## NaNbO3 [Pmc21]
r²SCAN results
average volume per atom: 11.9 A^3/atom
experimental value: volume = 12.28 Å³/atom (diffraction)

## Zn$_2$HgMgS$_4$ [I$\bar{4}$]
r²SCAN results
average volume per atom: 21.7 A^3/atom

## GaMnGe [P4/nmm]
r²SCAN results
average volume per atom: 16.2 A^3/atom

## ZrCu$_2$Ba$_2$Se$_5$ [C2/m]
r²SCAN results
average volume per atom: 25.2 A^3/atom

## Na2MnO3 [C2/m]
r2SCAN+U results
average volume per atom: 10.3 A^3/atom

## B2 PdCa
r2SCAN+rVV10 results
average volume per atom: 21.1 A^3/atom

## CaAs$_2$S$_2$F$_4$ [I4/mmm]
r²SCAN results
average volume per atom: 14.0 A^3/atom

## Ga$_4$MgNa [Immm]
r²SCAN results
average volume per atom: 19.4 A^3/atom